First-principles data

- α-B6O, -1.6% axial strain in the [1-100] direction: PBEsol unit-cell parameter a 5.311 Å, unit cell dimension c 12.28 Å, theoretical density 2.660 g/cm³, mean nearest-neighbour distance 1.568 Å, shortest O nearest-neighbour distance 1.472 Å, longest O bond length in the first coordination shell 1.482 Å [observed: unstrained B6O (B4C type, R-3m): density = 2.64 g/cm³ (powder); unstrained B6O (rhombohedral, R-3m): a = 5.37, c = 12.31 Å (hexagonal axes)]
- In6AlP5As2 in No. 107: r2SCAN mean atomic volume 21.2 Å^3/atom
- ZrPtS2Se2 in No. 12, biaxially strained by -0.5% in the (100) plane: PBE+D3(BJ) longest Se bond length in the first coordination shell 2.683 Å, strain along the (100) plane normal 0.454 %
- cubic SrF2 in Fm-3m, -0.5% biaxial strain in the (110) plane: PET-OMat-S (machine-learned potential) mean atomic volume 16.7 Å^3/atom [observed: unstrained SrF2 (Fm-3m): volume = 15.54 Å³/atom (diffraction)]
- WMo3O12 in No. 6, biaxially strained by -0.75% in the (001) plane: rev-vdW-DF2 unit-cell parameter a 3.840 Å, unit cell dimension b 3.694 Å, unit cell dimension c 14.35 Å, theoretical density 5.416 g/cm³, mean nearest-neighbour distance 1.777 Å, shortest W nearest-neighbour distance 1.710 Å
- Tl2FBr in No. 123: PBEsol mean atomic volume 30.0 Å^3/atom
- AgCuGa2Se4 in No. 82, -0.75% axial strain in the [110] direction: PBEsol E_strain 0.277 meV/atom, tension-positive uniaxial stress -0.512 GPa
- cubic Ag2O in Pn-3m, +1.6% uniaxial strain along [110], other dimensions held: PET-OMat-S (machine-learned potential) (remark: without LO-TO splitting) highest-frequency Γ mode without LO–TO splitting 501 cm⁻¹ [observed: unstrained Ag2O (Pn-3m): highest zone-centre phonon = 540 cm⁻¹ (powder, 300 K, far-infrared absorption)]